Relaxed structures from a DFT study of interstitial N in Bi2Te3 (R-3m)

They can include metastable forms and reference structures, such as a clean host or a free molecule. Learned potentials proposed many of the starting structures, and made any amorphous part.

A periodic cell (Bi20NTe30, charge -1), relaxed in r2SCAN+rVV10 with forces of up to 0.14 eV/Å left:
51
Lattice="-10.9873 3.8061 0 -2.1975 6.3435 -10.4599 -2.1975 -8.8809 -10.4599" pbc="T T T"
Bi -8.788 0.01 -19.094
Bi -13.189 0.003 -18.929
Te -6.631 -1.268 -17.222
Te -10.98 -1.237 -17.206
Te -13.149 2.468 -17.16
Te -8.797 2.995 -16.467
Te -8.745 -2.479 -14.318
Te -4.311 -2.506 -14.281
Te -13.155 -2.445 -14.336
Te -6.563 1.238 -14.324
Te -13.155 5.083 -14.294
Te -10.969 1.285 -14.198
Te -8.824 5.128 -14.205
Bi -10.987 -3.769 -12.604
Bi -6.549 -3.786 -12.576
Bi -6.59 3.815 -12.567
Bi -13.214 7.63 -12.603
Bi -13.148 -0.002 -12.49
Bi -8.748 -0.006 -12.5
Bi -4.388 -0.001 -12.548
Bi -11.051 3.785 -12.438
Te -4.359 -5.182 -10.581
Te -8.801 -5.072 -10.604
Te -6.621 6.274 -10.628
Te -6.564 -1.267 -10.471
Te -8.797 2.541 -10.483
Te -4.39 2.555 -10.511
Te -10.99 6.387 -10.527
Te -10.884 -1.321 -10.437
Te -2.301 -1.306 -10.413
Bi -8.815 5.094 -8.465
Bi -4.409 5.104 -8.491
Bi -2.139 -6.373 -8.443
Bi -11.029 1.257 -8.441
Bi -6.59 1.277 -8.408
Bi -2.225 1.286 -8.434
Bi -8.506 -2.683 -8.277
Bi -4.664 -2.727 -8.225
N -6.586 -4.188 -8.007
Te -2.211 -3.917 -6.678
Te -8.839 0.018 -6.724
Te -4.368 0.068 -6.696
Te -11.026 3.798 -6.703
Te -6.622 3.811 -6.718
Te -2.223 3.833 -6.733
Te -2.201 -1.256 -3.911
Te -8.796 2.604 -3.888
Te -4.384 2.611 -3.874
Bi -2.184 1.302 -2.156
Bi -6.62 1.392 -2.062
Te -10.991 3.81 -0.093

A periodic cell (Bi20NTe30, charge -1), relaxed in r2SCAN+rVV10 with forces of up to 0.18 eV/Å left:
51
Lattice="-10.9873 3.8061 0 -2.1975 6.3435 -10.4599 -2.1975 -8.8809 -10.4599" pbc="T T T"
Bi -8.828 0.009 -18.885
Bi -13.145 0.007 -18.844
Te -6.611 -1.29 -17.201
Te -13.253 2.508 -17.146
Te -8.838 2.512 -17.109
Te -10.961 -1.27 -17.023
Te -8.738 -2.948 -14.754
Te -4.384 -2.487 -14.297
Te -13.179 -2.426 -14.279
Te -13.223 5.092 -14.257
Te -6.645 1.262 -14.222
Te -10.997 1.401 -14.224
Te -8.772 5.11 -14.238
N -9.451 -1.87 -13.155
Bi -6.644 -3.908 -12.753
Bi -10.83 -3.525 -12.598
Bi -13.163 7.613 -12.556
Bi -4.45 -0.004 -12.498
Bi -13.209 0.058 -12.532
Bi -6.605 3.805 -12.493
Bi -11.028 3.855 -12.504
Bi -8.91 0.086 -12.35
Te -13.109 -5.064 -10.465
Te -8.785 -5.057 -10.484
Te -4.435 -5.063 -10.498
Te -6.636 -1.294 -10.453
Te -6.59 6.344 -10.453
Te -2.217 -1.251 -10.43
Te -4.406 2.496 -10.445
Te -10.986 6.36 -10.43
Te -11.041 -1.117 -10.332
Te -8.81 2.652 -10.335
Bi -6.613 1.181 -8.478
Bi -4.363 5.076 -8.474
Bi -2.242 -6.345 -8.443
Bi -8.835 -2.52 -8.38
Bi -4.431 -2.548 -8.402
Bi -2.191 1.269 -8.355
Bi -11.037 1.283 -8.305
Bi -8.781 5.081 -8.336
Te -4.435 -0.055 -6.658
Te -6.563 3.731 -6.711
Te -2.209 3.791 -6.66
Te -2.283 -3.871 -6.638
Te -8.829 -0.04 -6.617
Te -11.012 3.816 -6.562
Te -2.178 -1.235 -3.789
Te -8.823 2.474 -3.819
Te -4.32 2.469 -3.839
Bi -6.651 1.291 -2.065
Bi -2.129 1.259 -2.02

A periodic cell (Bi20NTe30, charge +1), relaxed in r2SCAN+rVV10 with forces of up to 0.13 eV/Å left:
51
Lattice="-10.9873 3.8061 0 -2.1975 6.3435 -10.4599 -2.1975 -8.8809 -10.4599" pbc="T T T"
Te -4.414 -2.545 -20.86
Bi -13.185 -0.015 -18.861
Bi -8.846 0.029 -18.916
Te -10.985 -1.31 -17.094
Te -6.652 -1.278 -17.145
Te -13.219 2.503 -17.113
Te -8.833 2.503 -17.11
Te -8.558 -2.88 -14.886
Te -4.356 -2.461 -14.304
Te -13.174 5.159 -14.265
Te -13.202 -2.434 -14.235
Te -6.684 1.226 -14.206
Te -10.996 1.349 -14.229
N -9.467 -2.112 -13.295
Bi -6.55 -3.892 -12.708
Bi -4.415 0.033 -12.52
Bi -13.226 0.093 -12.522
Bi -11.011 3.845 -12.515
Bi -6.623 3.801 -12.517
Bi -13.145 7.69 -12.536
Bi -11.01 -3.504 -12.398
Bi -8.949 -0.075 -12.382
Te -4.443 -5.072 -10.507
Te -8.812 -5.013 -10.468
Te -6.608 -1.304 -10.482
Te -4.38 2.549 -10.469
Te -6.612 6.33 -10.458
Te -2.21 -1.239 -10.431
Te -8.821 2.513 -10.435
Te -10.976 6.363 -10.444
Te -11.067 -1.14 -10.331
Bi -6.612 1.136 -8.484
Bi -2.193 -6.329 -8.354
Bi -4.414 -2.559 -8.413
Bi -8.808 -2.542 -8.358
Bi -2.215 1.274 -8.386
Bi -4.407 5.011 -8.442
Bi -8.803 5.074 -8.381
Bi -11.01 1.366 -8.268
Te -4.432 -0.063 -6.675
Te -6.616 3.679 -6.698
Te -2.27 -3.858 -6.612
Te -8.806 -0.003 -6.612
Te -11.028 3.848 -6.565
Te -2.231 3.784 -6.65
Te -2.19 -1.25 -3.799
Te -6.586 -1.203 -3.788
Te -4.305 2.476 -3.835
Te -8.695 2.782 -3.768
Bi -2.172 1.247 -2.026
Bi -6.594 1.313 -2.037

A periodic cell (Bi20NTe30, charge +2, atomic moments summing to 0.6 μB), relaxed in r2SCAN+rVV10 with forces of up to 0.24 eV/Å left:
51
Lattice="-10.9873 3.8061 0 -2.1975 6.3435 -10.4599 -2.1975 -8.8809 -10.4599" pbc="T T T"
Te -4.419 -2.521 -20.887
Bi -13.244 -0.031 -18.886
Bi -8.862 0.02 -18.897
Te -6.637 -1.255 -17.161
Te -11.013 -1.317 -17.119
Te -13.21 2.489 -17.069
Te -8.836 2.499 -17.099
Te -8.536 -2.816 -15.051
Te -4.401 -2.489 -14.252
Te -13.181 5.154 -14.262
Te -13.17 -2.437 -14.243
Te -6.662 1.241 -14.218
Te -10.982 1.326 -14.243
N -9.345 -2.17 -13.384
Bi -4.399 0.026 -12.526
Bi -13.203 0.085 -12.516
Bi -11.017 3.839 -12.518
Bi -6.624 3.818 -12.52
Bi -13.172 7.684 -12.523
Bi -6.48 -3.911 -12.42
Bi -10.989 -3.585 -12.443
Bi -8.9 -0.027 -12.406
Te -4.45 -5.056 -10.523
Te -8.82 2.496 -10.466
Te -4.402 2.552 -10.461
Te -6.616 6.34 -10.476
Te -8.833 -5.022 -10.438
Te -6.61 -1.281 -10.442
Te -11.044 -1.152 -10.355
Te -2.215 -1.243 -10.428
Te -11.001 6.363 -10.443
Bi -4.422 5.011 -8.475
Bi -4.405 -2.535 -8.372
Bi -6.629 1.134 -8.449
Bi -2.23 1.27 -8.389
Bi -8.836 5.075 -8.403
Bi -2.082 -6.324 -8.303
Bi -8.8 -2.537 -8.346
Bi -11.011 1.356 -8.288
Te -6.648 3.701 -6.706
Te -2.255 3.788 -6.656
Te -2.251 -3.851 -6.591
Te -8.82 -0.007 -6.604
Te -4.439 -0.048 -6.648
Te -11.037 3.849 -6.58
Te -2.199 -1.251 -3.816
Te -6.601 -1.199 -3.793
Te -4.349 2.556 -3.792
Te -8.73 2.744 -3.779
Bi -2.193 1.237 -2.078
Bi -6.609 1.306 -2.052

A periodic cell (Bi20NTe30, charge +5), relaxed in r2SCAN+rVV10 with forces of up to 0.25 eV/Å left:
51
Lattice="-10.9873 3.8061 0 -2.1975 6.3435 -10.4599 -2.1975 -8.8809 -10.4599" pbc="T T T"
Bi -8.895 -0.216 -18.907
Bi -13.223 0.091 -18.829
Te -11.033 -1.275 -17.067
Te -6.644 -1.322 -17.119
Te -13.265 2.557 -17.08
N -8.719 1.746 -15.365
Te -6.903 1.346 -14.479
Te -10.55 1.366 -14.518
Te -13.207 -2.524 -14.296
Te -8.794 -2.48 -14.262
Te -4.357 -2.507 -14.213
Te -13.159 5.103 -14.212
Bi -11.023 -3.82 -12.554
Bi -6.641 -3.807 -12.564
Bi -13.424 -0.203 -12.461
Bi -6.609 3.889 -12.51
Bi -10.849 4.084 -12.479
Bi -13.209 7.652 -12.539
Bi -8.761 -0.117 -12.338
Bi -4.191 -0.103 -12.287
Te -2.198 -8.858 -10.457
Te -8.776 -5.058 -10.455
Te -4.429 -5.081 -10.515
Te -13.1 2.578 -10.484
Te -4.394 2.552 -10.462
Te -6.59 6.309 -10.521
Te -10.951 6.396 -10.504
Te -6.583 -1.263 -10.426
Te -10.994 -1.232 -10.416
Te -8.776 2.575 -10.422
Bi -2.274 -6.371 -8.388
Bi -9.004 -2.446 -8.433
Bi -4.123 -2.389 -8.39
Bi -6.549 1.282 -8.379
Bi -2.134 1.351 -8.378
Bi -8.785 4.982 -8.377
Bi -4.374 5.02 -8.419
Bi -10.865 1.28 -8.225
Te -6.544 -3.87 -6.837
Te -2.167 -3.82 -6.633
Te -8.765 -0.031 -6.57
Te -4.33 0.027 -6.639
Te -10.979 3.822 -6.586
Te -6.599 3.799 -6.632
Te -2.199 3.832 -6.634
Te -2.214 -1.251 -3.853
Te -4.374 2.615 -3.866
Te -6.52 -1.146 -3.836
Te -8.788 2.603 -3.836
Bi -2.248 1.229 -2.121
Bi -6.571 1.404 -2.101

A periodic cell (Bi20NTe30, charge +5), relaxed in r2SCAN+rVV10 with forces of up to 0.15 eV/Å left:
51
Lattice="-10.9873 3.8061 0 -2.1975 6.3435 -10.4599 -2.1975 -8.8809 -10.4599" pbc="T T T"
Bi -12.935 0.199 -18.959
Bi -8.754 0.054 -18.877
Te -11.006 -1.27 -17.186
Te -6.614 -1.213 -17.133
Te -13.167 2.518 -17.129
Te -8.82 2.477 -17.066
Te -4.378 -2.656 -14.482
Te -13.072 -2.566 -14.294
Te -8.715 -2.453 -14.265
Te -10.953 1.26 -14.29
Te -6.538 1.323 -14.27
Te -13.147 5.079 -14.308
Te -8.815 5.052 -14.293
Bi -13.26 7.643 -12.702
Bi -13.107 -0.126 -12.597
Bi -10.865 -3.75 -12.516
Bi -8.765 0.069 -12.506
Bi -4.378 0.22 -12.475
Bi -10.988 3.73 -12.523
Bi -6.608 3.819 -12.529
Bi -6.511 -3.583 -12.447
Te -4.379 -5.058 -10.47
Te -10.98 -1.243 -10.488
Te -4.381 2.477 -10.528
Te -8.738 -5.027 -10.436
Te -2.194 -1.303 -10.368
Te -6.574 -1.209 -10.389
Te -8.755 2.544 -10.444
Te -11.048 6.292 -10.425
Te -6.526 6.315 -10.43
Bi -8.967 5.177 -8.604
Bi -2.276 0.933 -8.471
Bi -4.371 5.328 -8.487
Bi -2.142 -6.278 -8.419
Bi -6.538 1.203 -8.357
Bi -4.41 -2.645 -8.324
Bi -8.714 -2.468 -8.345
Bi -10.919 1.233 -8.346
Te -10.982 3.78 -6.685
Te -2.176 -3.862 -6.611
Te -4.42 -0.103 -6.599
Te -8.752 -0.018 -6.572
Te -6.221 3.722 -6.476
Te -2.575 4.095 -6.009
N -4.391 3.278 -5.537
Te -2.192 -1.199 -3.88
Te -8.759 2.574 -3.81
Te -4.465 2.633 -3.561
Bi -6.839 1.11 -2.066
Bi -1.996 1.204 -2.002
Te -10.949 3.8 -0.049

A periodic cell (Bi20NTe30, charge +4, atomic moments summing to 0.6 μB), relaxed in r2SCAN+rVV10 with forces of up to 0.17 eV/Å left:
51
Lattice="-10.9873 3.8061 0 -2.1975 6.3435 -10.4599 -2.1975 -8.8809 -10.4599" pbc="T T T"
Bi -8.841 -0.088 -18.898
Bi -13.124 -0.033 -18.897
Te -6.613 -1.333 -17.162
Te -13.267 2.466 -17.176
Te -11.002 -1.336 -17.123
Te -13.177 -2.519 -14.362
Te -8.811 -2.516 -14.398
Te -11.002 1.313 -14.401
Te -4.398 -2.498 -14.34
Te -6.625 1.267 -14.253
Te -13.194 5.064 -14.309
Te -8.793 5.035 -14.239
Bi -8.928 -0.035 -12.692
Bi -10.987 -3.791 -12.577
Bi -6.645 -3.749 -12.638
Bi -13.186 0.045 -12.61
Bi -11.019 3.747 -12.556
Bi -4.418 -0.022 -12.525
Bi -13.085 7.445 -12.525
Bi -6.654 3.708 -12.448
Te -4.439 -5.204 -10.651
Te -6.678 -1.32 -10.55
Te -8.799 -5.082 -10.524
Te -2.247 -1.367 -10.496
Te -11.029 -1.292 -10.509
Te -10.972 6.283 -10.492
Te -6.563 6.3 -10.505
Te -2.212 6.348 -10.456
Te -8.778 2.423 -10.357
Te -4.378 2.474 -10.445
Bi -4.682 -2.749 -8.852
Bi -2.211 -6.595 -8.614
Bi -8.89 -2.6 -8.461
Bi -2.105 1.316 -8.39
Bi -4.41 5.024 -8.405
Bi -8.692 5.071 -8.413
Bi -6.558 1.249 -8.314
Bi -10.933 1.332 -8.344
N -3.706 -1.676 -7.021
Te -6.636 -3.882 -6.761
Te -8.804 -0.086 -6.663
Te -10.894 3.81 -6.665
Te -2.167 3.776 -6.693
Te -6.606 3.723 -6.641
Te -4.2 0.179 -6.238
Te -2.454 -2.953 -6.112
Te -4.396 2.522 -3.931
Te -2.176 -1.308 -3.793
Te -8.78 2.51 -3.811
Bi -2.214 1.401 -2.177
Bi -6.579 1.232 -2.09

A periodic cell (Bi20NTe30, charge +2, atomic moments summing to 0.6 μB), relaxed in r2SCAN+rVV10 with forces of up to 0.20 eV/Å left:
51
Lattice="-10.9873 3.8061 0 -2.1975 6.3435 -10.4599 -2.1975 -8.8809 -10.4599" pbc="T T T"
Te -4.387 -2.563 -20.855
Bi -13.354 -0.009 -18.98
Bi -8.745 -0.054 -18.857
Te -6.597 -1.338 -17.082
Te -13.245 2.438 -17.087
Te -8.843 2.437 -17.085
Te -10.808 -1.616 -17.022
N -9.783 -3.213 -16.019
Te -8.763 -2.459 -14.263
Te -10.969 1.309 -14.264
Te -6.59 1.313 -14.263
Te -13.207 5.109 -14.309
Te -13.15 -2.497 -14.25
Te -4.377 -2.513 -14.237
Bi -11.036 3.81 -12.576
Bi -13.231 7.585 -12.565
Bi -6.503 -3.902 -12.503
Bi -10.985 -3.807 -12.498
Bi -13.17 0.01 -12.492
Bi -4.406 0.028 -12.495
Bi -8.788 0.117 -12.462
Bi -6.6 3.834 -12.543
Te -4.413 -5.09 -10.472
Te -8.834 2.48 -10.515
Te -4.445 2.525 -10.452
Te -11.044 6.332 -10.463
Te -6.612 6.32 -10.474
Te -8.793 -5.092 -10.43
Te -11.01 -1.285 -10.432
Te -6.639 -1.254 -10.405
Te -2.227 -1.292 -10.447
Bi -8.898 4.948 -8.558
Bi -6.631 1.098 -8.461
Bi -4.422 -2.601 -8.38
Bi -11.037 1.216 -8.359
Bi -2.276 1.216 -8.392
Bi -4.465 5.058 -8.356
Bi -2.147 -6.346 -8.317
Bi -8.835 -2.615 -8.348
Te -4.475 -0.078 -6.653
Te -11.05 3.747 -6.67
Te -2.268 3.741 -6.657
Te -2.256 -3.858 -6.598
Te -8.837 -0.082 -6.631
Te -6.785 3.92 -6.587
Te -6.599 -1.218 -3.817
Te -2.197 -1.24 -3.843
Te -8.798 2.571 -3.774
Te -4.407 2.556 -3.826
Bi -2.247 1.269 -2.156
Bi -6.641 1.257 -2.032

A periodic cell (Bi20NTe30, charge +2, atomic moments summing to 0.6 μB), relaxed in r2SCAN+rVV10 with forces of up to 0.15 eV/Å left:
51
Lattice="-10.9873 3.8061 0 -2.1975 6.3435 -10.4599 -2.1975 -8.8809 -10.4599" pbc="T T T"
Bi -8.917 0.063 -18.922
Bi -13.229 -0.047 -18.844
Te -6.58 -1.441 -17.186
Te -11.012 -1.308 -17.114
Te -13.217 2.497 -17.107
Te -8.787 2.488 -17.06
N -5.806 -0.9 -15.348
Te -4.584 -2.252 -14.376
Te -13.162 -2.482 -14.273
Te -8.8 -2.506 -14.251
Te -6.466 1.272 -14.278
Te -8.754 5.109 -14.256
Te -10.949 1.301 -14.241
Te -13.153 5.102 -14.238
Bi -11.05 -3.847 -12.63
Bi -6.667 -3.799 -12.478
Bi -8.719 0.037 -12.535
Bi -10.953 3.822 -12.497
Bi -6.582 3.857 -12.514
Bi -13.156 7.631 -12.528
Bi -13.004 -0.049 -12.354
Bi -4.364 0.107 -12.406
Te -4.398 -5.075 -10.46
Te -10.988 -1.252 -10.519
Te -13.169 10.127 -10.46
Te -8.781 -5.076 -10.423
Te -6.609 -1.268 -10.424
Te -13.169 2.519 -10.442
Te -8.769 2.524 -10.448
Te -4.392 2.525 -10.421
Te -10.976 6.338 -10.441
Te -6.555 6.331 -10.442
Bi -4.403 4.879 -8.519
Bi -2.146 -6.336 -8.441
Bi -4.374 -2.552 -8.402
Bi -10.966 1.302 -8.364
Bi -8.777 5.054 -8.402
Bi -8.718 -2.548 -8.251
Bi -6.607 1.224 -8.344
Bi -2.172 1.227 -8.337
Te -2.202 -3.863 -6.662
Te -4.405 -0.063 -6.623
Te -8.822 -0.03 -6.591
Te -2.236 3.746 -6.635
Te -10.972 3.763 -6.611
Te -6.591 3.762 -6.645
Te -2.167 -1.234 -3.804
Te -8.743 2.533 -3.833
Te -4.366 2.588 -3.779
Bi -2.184 1.286 -2.055
Bi -6.571 1.255 -2.036

A periodic cell (Bi20NTe30, charge +1), relaxed in r2SCAN+rVV10 with forces of up to 0.13 eV/Å left:
51
Lattice="-10.9873 3.8061 0 -2.1975 6.3435 -10.4599 -2.1975 -8.8809 -10.4599" pbc="T T T"
Bi -13.207 -0.058 -18.82
Bi -8.751 -0.027 -18.839
Te -10.966 -1.261 -17.057
Te -6.612 -1.34 -17.09
Te -13.218 2.498 -17.125
Te -13.175 -2.516 -14.289
Te -8.751 -2.472 -14.28
Te -4.385 -2.476 -14.31
Te -10.98 1.335 -14.26
Te -6.594 1.345 -14.268
Te -13.156 5.125 -14.236
Te -8.749 5.082 -14.224
Bi -10.977 -3.809 -12.585
Bi -4.429 0.023 -12.587
Bi -6.578 -3.747 -12.522
Bi -13.2 0.033 -12.542
Bi -8.8 0.046 -12.496
Bi -10.998 3.804 -12.473
Bi -6.551 3.776 -12.44
Bi -13.149 7.576 -12.395
Te -11.053 -1.397 -10.633
Te -4.401 -5.063 -10.462
Te -2.246 -1.255 -10.463
Te -6.626 -1.249 -10.465
Te -13.126 10.125 -10.455
Te -8.787 -5.029 -10.395
Te -8.824 2.503 -10.406
Te -4.292 2.462 -10.351
Te -10.927 6.303 -10.363
Te -6.56 6.315 -10.4
Bi -11.171 1.006 -8.71
Bi -8.853 -2.702 -8.575
Bi -2.271 -6.418 -8.39
Bi -4.471 -2.57 -8.409
Bi -4.355 5.019 -8.407
Bi -6.624 1.291 -8.299
Bi -2.116 1.188 -8.213
Bi -8.735 5.096 -8.221
N -10.399 2.001 -6.872
Te -2.287 -3.891 -6.718
Te -6.689 -3.821 -6.687
Te -4.427 -0.082 -6.593
Te -2.201 3.725 -6.599
Te -6.492 3.783 -6.581
Te -9.051 0.508 -6.472
Te -10.693 3.885 -6.118
Te -8.709 2.526 -3.759
Te -2.13 -1.275 -3.719
Te -4.354 2.554 -3.749
Bi -6.549 1.174 -2.05
Bi -2.188 1.242 -2.009

A periodic cell (Bi20NTe30, charge +1), relaxed in r2SCAN+rVV10 with forces of up to 0.16 eV/Å left:
51
Lattice="-10.9873 3.8061 0 -2.1975 6.3435 -10.4599 -2.1975 -8.8809 -10.4599" pbc="T T T"
Te -4.398 -2.509 -20.883
Bi -8.799 -0.146 -18.934
Bi -13.197 0.094 -18.725
Te -10.999 -1.277 -17.066
Te -6.615 -1.334 -17.12
Te -8.808 2.421 -17.148
Te -13.208 2.578 -17.018
Te -13.166 -2.463 -14.252
Te -4.379 -2.527 -14.253
Te -6.493 1.203 -14.287
Te -8.776 -2.474 -14.239
Te -10.887 1.503 -14.221
Te -13.162 5.183 -14.239
N -9.283 5.417 -13.213
Bi -6.582 3.729 -12.731
Bi -10.997 -3.772 -12.5
Bi -6.612 -3.812 -12.508
Bi -8.784 0.039 -12.49
Bi -4.347 -0.02 -12.484
Bi -13.138 0.075 -12.524
Bi -13.225 7.701 -12.512
Bi -10.96 4.099 -12.408
Te -4.375 -5.066 -10.456
Te -6.592 -1.283 -10.456
Te -4.469 2.563 -10.537
Te -6.599 6.321 -10.451
Te -8.809 -5.1 -10.425
Te -10.972 -1.253 -10.444
Te -2.208 -1.274 -10.405
Te -8.805 2.586 -10.448
Te -11.056 6.476 -10.33
Bi -6.645 1.298 -8.454
Bi -2.2 -6.339 -8.372
Bi -4.393 -2.599 -8.443
Bi -8.792 -2.544 -8.38
Bi -10.984 1.256 -8.4
Bi -2.169 1.289 -8.361
Bi -8.795 5.073 -8.356
Bi -4.406 5.06 -8.408
Te -4.44 -0.002 -6.682
Te -11.022 3.776 -6.653
Te -2.221 -3.83 -6.641
Te -8.786 -0.028 -6.636
Te -2.256 3.749 -6.613
Te -6.625 3.773 -6.648
Te -6.338 -1.588 -4.498
Te -2.154 -1.194 -3.834
Te -8.794 2.608 -3.773
Te -4.471 2.493 -3.739
Bi -2.203 1.297 -2.048
Bi -6.748 1.189 -1.95

A periodic cell (Bi20NTe30, atomic moments summing to 0.7 μB), relaxed in r2SCAN+rVV10 with forces of up to 0.18 eV/Å left:
51
Lattice="-10.9873 3.8061 0 -2.1975 6.3435 -10.4599 -2.1975 -8.8809 -10.4599" pbc="T T T"
Te -4.393 -2.561 -20.867
Bi -8.832 0.013 -18.899
Bi -13.169 -0.011 -18.847
Te -6.632 -1.282 -17.182
Te -10.963 -1.315 -17.064
Te -13.241 2.494 -17.136
Te -8.833 2.501 -17.114
Te -8.657 -2.938 -14.831
Te -4.367 -2.465 -14.314
Te -13.188 5.144 -14.265
Te -13.183 -2.43 -14.249
Te -6.664 1.25 -14.217
Te -11 1.37 -14.234
N -9.409 -2.073 -13.174
Bi -6.611 -3.89 -12.762
Bi -13.139 7.673 -12.55
Bi -4.432 0.021 -12.514
Bi -13.231 0.082 -12.535
Bi -6.615 3.805 -12.517
Bi -11.016 3.852 -12.518
Bi -10.963 -3.493 -12.387
Bi -8.946 -0.023 -12.381
Te -4.444 -5.067 -10.51
Te -8.801 -5.041 -10.465
Te -6.621 -1.304 -10.473
Te -4.386 2.525 -10.471
Te -6.594 6.332 -10.455
Te -2.213 -1.239 -10.432
Te -8.809 2.566 -10.411
Te -10.98 6.359 -10.45
Te -11.064 -1.113 -10.328
Bi -6.605 1.158 -8.504
Bi -2.236 -6.333 -8.389
Bi -4.424 -2.552 -8.412
Bi -8.821 -2.532 -8.366
Bi -2.206 1.273 -8.374
Bi -4.395 5.035 -8.441
Bi -8.784 5.067 -8.371
Bi -11.022 1.349 -8.276
Te -4.437 -0.059 -6.672
Te -6.605 3.688 -6.717
Te -2.275 -3.856 -6.629
Te -8.814 -0.016 -6.63
Te -11.02 3.839 -6.565
Te -2.224 3.778 -6.643
Te -6.583 -1.203 -3.787
Te -2.178 -1.237 -3.801
Te -4.305 2.473 -3.843
Te -8.73 2.713 -3.757
Bi -6.607 1.315 -2.043
Bi -2.15 1.251 -2.024

A periodic cell (Bi20NTe30, atomic moments summing to 0.7 μB), relaxed in r2SCAN+rVV10 with forces of up to 0.22 eV/Å left:
51
Lattice="-10.9873 3.8061 0 -2.1975 6.3435 -10.4599 -2.1975 -8.8809 -10.4599" pbc="T T T"
Bi -13.221 -0.044 -18.858
Bi -8.859 0.04 -18.857
Te -13.283 2.478 -17.158
Te -11.037 -1.328 -17.116
Te -6.672 -1.285 -17.13
Te -13.207 -2.538 -14.326
Te -8.808 -2.491 -14.306
Te -4.461 -2.464 -14.311
Te -11.013 1.331 -14.3
Te -6.611 1.328 -14.266
Te -8.7 5.041 -14.174
Te -13.143 5.096 -14.234
Bi -11.017 -3.796 -12.572
Bi -13.262 0.028 -12.616
Bi -8.824 0.025 -12.563
Bi -6.638 -3.748 -12.498
Bi -4.438 0.008 -12.531
Bi -10.969 3.777 -12.453
Bi -13.18 7.552 -12.46
Bi -6.555 3.774 -12.409
Te -11.1 -1.322 -10.62
Te -8.845 -5.074 -10.507
Te -4.453 -5.057 -10.489
Te -6.669 -1.251 -10.47
Te -2.242 -1.313 -10.516
Te -8.774 2.462 -10.403
Te -4.333 2.493 -10.393
Te -10.945 6.297 -10.43
Te -6.584 6.334 -10.423
Bi -9.025 -2.476 -8.55
Bi -11.04 0.995 -8.502
Bi -2.293 -6.388 -8.423
Bi -4.476 -2.567 -8.424
Bi -2.118 1.165 -8.352
Bi -8.79 4.999 -8.375
Bi -4.367 5.073 -8.41
Bi -6.511 1.29 -8.182
N -9.666 -0.537 -7.576
Te -2.314 -3.876 -6.689
Te -6.75 -3.746 -6.705
Te -2.21 3.719 -6.655
Te -4.312 -0.089 -6.596
Te -10.935 3.572 -6.648
Te -6.528 3.832 -6.6
Te -8.548 0.229 -6.1
Te -8.728 2.531 -3.789
Te -4.373 2.576 -3.785
Te -2.162 -1.289 -3.744
Bi -2.198 1.268 -2.063
Bi -6.55 1.272 -2.015
Te -10.983 3.8 -0.017

A periodic cell (Bi20NTe30, charge -1), relaxed in r2SCAN+rVV10 with forces of up to 0.12 eV/Å left:
51
Lattice="-10.9873 3.8061 0 -2.1975 6.3435 -10.4599 -2.1975 -8.8809 -10.4599" pbc="T T T"
Bi -13.2 0.012 -18.885
Bi -8.79 -0.016 -18.825
Te -11.017 -1.289 -17.111
Te -6.609 -1.306 -17.073
Te -13.156 2.46 -17.089
Te -8.803 2.5 -17.081
Te -8.837 5.041 -14.304
Te -13.16 5.133 -14.257
Te -8.685 -2.564 -14.195
Te -13.118 -2.465 -14.233
Te -4.333 -2.424 -14.218
Te -10.936 1.295 -14.224
Te -6.56 1.332 -14.244
N -5.742 -5.609 -13.323
Bi -10.965 -3.783 -12.487
Bi -13.143 0.048 -12.497
Bi -8.752 0 -12.479
Bi -4.357 0.066 -12.507
Bi -11.005 3.82 -12.476
Bi -6.553 3.884 -12.534
Bi -13.223 7.681 -12.542
Bi -6.433 -3.744 -12.374
Te -8.747 -5.075 -10.453
Te -8.811 2.543 -10.473
Te -4.431 2.59 -10.452
Te -11.015 6.368 -10.502
Te -6.627 6.413 -10.484
Te -2.227 -8.83 -10.427
Te -10.973 -1.275 -10.431
Te -2.211 -1.264 -10.435
Te -4.325 -5.012 -10.291
Te -6.554 -1.194 -10.344
Bi -8.777 -2.588 -8.426
Bi -10.986 1.279 -8.378
Bi -6.629 1.279 -8.407
Bi -2.18 1.331 -8.448
Bi -8.8 5.122 -8.434
Bi -4.45 5.098 -8.43
Bi -2.176 -6.357 -8.325
Bi -4.382 -2.539 -8.339
Te -8.823 -0.043 -6.655
Te -4.448 -0.003 -6.68
Te -11.028 3.812 -6.678
Te -2.256 3.78 -6.667
Te -6.681 3.853 -6.664
Te -2.195 -3.823 -6.583
Te -4.528 2.199 -4.302
Te -2.179 -1.16 -3.767
Te -8.852 2.62 -3.85
Bi -6.617 1.243 -2.291
Bi -2.297 1.624 -2.034

A periodic cell (Bi20NTe30, charge -1), relaxed in r2SCAN+rVV10:
51
Lattice="-10.9873 3.8061 0 -2.1975 6.3435 -10.4599 -2.1975 -8.8809 -10.4599" pbc="T T T"
Bi -13.237 -0.003 -18.829
Bi -8.8 -0.02 -18.806
Te -11.037 -1.311 -17.09
Te -6.635 -1.347 -17.072
Te -13.204 2.474 -17.067
Te -8.796 2.48 -17.059
Te -8.806 -2.556 -14.202
Te -4.383 -2.553 -14.213
Te -13.164 -2.51 -14.192
Te -10.967 1.277 -14.222
Te -6.561 1.291 -14.23
Te -13.221 5.027 -14.239
Te -8.739 5.049 -14.234
Bi -12.92 7.864 -12.673
Bi -6.603 -3.796 -12.465
Bi -13.181 -0.009 -12.45
Bi -8.776 -0.004 -12.473
Bi -4.37 -0.007 -12.518
Bi -11.012 3.818 -12.532
Bi -6.546 3.833 -12.488
Bi -11.01 -3.789 -12.323
Te -8.788 2.545 -10.457
Te -4.307 2.583 -10.517
Te -11.017 6.356 -10.477
Te -6.709 6.408 -10.515
Te -2.244 -8.752 -10.36
Te -8.794 -5.071 -10.352
Te -4.399 -5.064 -10.39
Te -6.593 -1.302 -10.413
Te -2.205 -1.272 -10.428
Te -10.968 -1.18 -10.307
Bi -6.542 1.3 -8.498
Bi -4.448 5.093 -8.468
Bi -8.772 -2.662 -8.438
Bi -10.99 1.27 -8.363
Bi -2.205 1.289 -8.397
Bi -8.839 5.094 -8.444
Bi -2.218 -6.355 -8.313
Bi -4.372 -2.539 -8.336
Te -8.761 -0.055 -6.732
Te -6.613 3.809 -6.748
Te -2.293 3.794 -6.672
Te -2.199 -3.806 -6.564
Te -4.426 0.003 -6.647
Te -11.021 3.85 -6.61
Te -8.799 2.095 -4.482
Te -2.181 -1.137 -3.799
Te -4.437 2.623 -3.796
N -8.87 2.962 -2.496
Bi -6.883 1.39 -2.282
Bi -2.264 1.324 -2.043
